Calculated properties

We ran r²SCAN on orthorhombic Al<sub>4</sub>Au<sub>3</sub>La<sub>2</sub>Si<sub>2</sub> (Cmmm) and found that its unit-cell edge length a is 4.290 Å, its b lattice parameter is 23.96 Å and its unit-cell edge length c is 4.340 Å. When monoclinic PtHf<sub>2</sub>Se<sub>4</sub>Te<sub>2</sub> (Cm) is calculated with HSE06+D3, the unit-cell edge length a is 19.05 Å, the b lattice parameter is 3.799 Å, the unit-cell edge length c is 6.405 Å, the ρ<sub>calc</sub> is 8.050 g/cm³, the average nearest-neighbor distance is 2.607 Å and the conventional-cell β is 91.07 °. When As substituting for Se in Cd2SeTe (Pmc21) (1 in 8) is calculated with r²SCAN, the unit-cell edge length a is 4.485 Å, the b lattice parameter is 7.738 Å, the unit-cell edge length c is 7.347 Å, the mean distance between the dopant and its 4 nearest neighbours is 2.592 Å and the change in average atomic volume is -0.223 %. We ran r²SCAN on sulvanite-type VCu<sub>3</sub>Te<sub>4</sub> and found that its unit-cell edge length a is 5.905 Å. As measured, VCu3Te4 (P-43m) has a = 5.859 Å (powder). We ran r²SCAN on a B<sub>C</sub> center (site 2 of 3) in trigonal Al<sub>2</sub>VTi<sub>3</sub>C<sub>2</sub> (P-3m1) (25% B doping) and found that its unit-cell edge length a is 3.030 Å, its unit-cell edge length c is 27.20 Å, its mean distance between the dopant and its 6 nearest neighbours is 2.117 Å and its change in average atomic volume is 1.749 %. We ran r2SCAN+D3(BJ) on Sn3S4Se2 (C2/m) and found that its unit-cell edge length a is 19.28 Å, its b lattice parameter is 3.717 Å, its unit-cell edge length c is 6.066 Å, its ρ<sub>calc</sub> is 4.908 g/cm³, its average nearest-neighbor distance is 2.594 Å and its conventional-cell β is 90.74 °. We ran r²SCAN on a Mg<sub>Zn</sub> center in LN-type SnZnO<sub>3</sub> (site fraction 1/8) and found that its unit-cell edge length a is 5.266 Å, its unit-cell edge length c is 14.03 Å, its mean distance between the dopant and its 3 nearest neighbours is 2.025 Å and its change in average atomic volume is -0.120 %. When a Pd<sub>Ni</sub> center in cubic ZnNiAs (F-43m) (site fraction 1/8) is calculated with r²SCAN, the unit-cell edge length a is 5.660 Å, the mean distance between the dopant and its 8 nearest neighbours is 2.550 Å and the change in average atomic volume is 2.509 %. When orthorhombic AgSbS (Pnma) is calculated with HSE, the unit-cell edge length a is 12.54 Å, the b lattice parameter is 4.238 Å, the unit-cell edge length c is 6.199 Å, the ρ<sub>calc</sub> is 5.274 g/cm³, the average nearest-neighbor distance is 2.466 Å and the min. internuclear distance is 2.415 Å. When a Si<sub>C</sub> center in a sheet of LiCN<sub>4</sub>H<sub>2</sub>O (site fraction 1/4) is calculated with HSE, the unit-cell edge length a is 3.540 Å, the b lattice parameter is 7.474 Å, the vertical distance between the top and bottom atoms is 6.833 Å, the mean distance between the dopant and its 3 nearest neighbours is 1.715 Å and the areal strain based on area per atom is 3.189 %. We ran GGA-PBEsol on a Ga<sub>Si</sub> center (site 3 of 3) in tetragonal Pt<sub>3</sub>MnSr<sub>2</sub>Si<sub>4</sub> (P-4m2) (25% Ga doping) and found that its unit-cell edge length a is 4.217 Å, its unit-cell edge length c is 10.25 Å, its mean distance between the dopant and its 5 nearest neighbours is 2.562 Å and its change in average atomic volume is 2.349 %. We ran r²SCAN on tetragonal Cd<sub>4</sub>OF<sub>6</sub> (P4<sub>2</sub>/nmc) and found that its unit-cell edge length a is 7.505 Å and its unit-cell edge length c is 5.417 Å. In the lab, it shows a = 7.499, c = 5.406 Å (293 K, diffraction).